Computed values

| compound | space group | system | method | volume [Å³/atom] | expt. |
|---|---|---|---|---|---|
| rhombohedral GeSe | R3m | - | PET-OMat-S (machine-learned potential) | 23.9 | GeSe (Pnma): volume 22.91 Å³/atom (diffraction) |
| rock salt TiN | - | +0.5% (110) biaxial strain | SevenNet-0 (machine-learned potential) | 9.7 | unstrained TiN (Fm-3m): volume 9.49 Å³/atom (diffraction) |
| rhombohedral AlBNP | R3m | - | vdW-DF2 | 12.3 | - |
| HfZrN2 | R3m | - | GGA-PBEsol | 14.7 | - |
| fcc Au | - | - | GGA-PBEsol | 17.0 | volume 16.96 Å³/atom (diffraction) |
| stishovite (SiO2) | P4_2/mnm | uniaxial [100] strain of +1% | BKS (force field) | 7.7 | unstrained SiO2 (P42/mnm): volume 7.75 Å³/atom (diffraction) |
| γ-VH2 | Fm-3m | - | r²SCAN | 6.1 | volume 6.49 Å³/atom (diffraction) |
| delta-Al3Ni2 | - | uniaxial [0001] strain of +2% | SevenNet-0 (machine-learned potential) | 13.9 | - |